Calculated properties

ZrTiZn (space group I4mm) / PET-OMat-S (machine-learned potential) / volume per atom 18.4 A^3/atom
ordered SnGe1.5Si0.5N4 (space group R3m), +0.75% uniaxial strain parallel to [0001] / r²SCAN / volume per atom 10.8 A^3/atom
Pb3O4 (lead oxide) (space group Pbam) / PET-OMat-S (machine-learned potential) / volume per atom 17.8 A^3/atom [experimental value: Pb3O4 (P42/mbc): volume = 18.20 Å³/atom (293 K, diffraction)]
intermetallic Pt3Au6ZnHg2 (space group Cmm2) / PET-OMat-S (machine-learned potential) / volume per atom 17.7 A^3/atom
PbCdTe2 (lead cadmium telluride) (space group P3m1) / r2SCAN+rVV10 / volume per atom 33.9 A^3/atom
intermetallic SrRhZn (space group P-6m2) / r²SCAN / volume per atom 23.0 A^3/atom
SeICl (space group P1) / SevenNet-l3i5+D3(BJ) (machine-learned potential) / volume per atom 34.5 A^3/atom
WCuAl (space group P3112) / r2SCAN+D3(BJ)+SOC / volume per atom 14.0 A^3/atom
Ti5Al (space group Cmmm) / vdW-DF-cx / volume per atom 16.5 A^3/atom
intermetallic Pt2PdCu3 (space group P4/mmm) / HSE06 / volume per atom 13.6 A^3/atom
InAlP2 (space group I-42d) / HSE06 / volume per atom 22.9 A^3/atom
InAlBSb3 (space group Pmn21) / r²SCAN / volume per atom 27.0 A^3/atom
Mg3NiO4 (magnesium nickel oxide) (space group Pm-3m) / r2SCAN+rVV10 / volume per atom 9.1 A^3/atom
Y2O (space group Fddd) / r2SCAN+D3(BJ)-ATM / volume per atom 20.0 A^3/atom
BaMgIn3 (space group I-4m2) / HISS / volume per atom 29.3 A^3/atom
YIn4N5 (yttrium indium nitride) (space group I-4m2) / r2SCAN+rVV10 / volume per atom 16.0 A^3/atom
ordered PbSe0.25Te0.75 (space group P4/mmm), (110) in-plane biaxial strain of -3% / PBEsol / volume per atom 30.4 A^3/atom
Sb2SSe2 (space group C2/m) / HSE06+D3(BJ) / volume per atom 25.2 A^3/atom
BiNbO4 (bismuth niobium oxide) (space group C2) / r²SCAN (remark: doubtful: two programs disagree under PBEsol) / volume per atom 15.5 A^3/atom [experimental value: BiNbO4 (P-1): volume = 13.55 Å³/atom (diffraction)]
InGaAlPAs2 (space group Cm) / r²SCAN / volume per atom 23.7 A^3/atom
SnPb2Se3 (tin lead selenide) (space group P-3m1) / r²SCAN / volume per atom 28.8 A^3/atom
wolframite-type NiWO4 / SevenNet-l3i5 (machine-learned potential) (remark: not the ground state) / volume per atom 11.2 A^3/atom [experimental value: volume = 10.65 Å³/atom (diffraction)]
Al3NPAs (space group Imm2) / revTPSS / volume per atom 17.1 A^3/atom
PbZn3S2Se2 (space group Pm) / PET-MAD-S 1.6 (machine-learned potential) / volume per atom 24.1 A^3/atom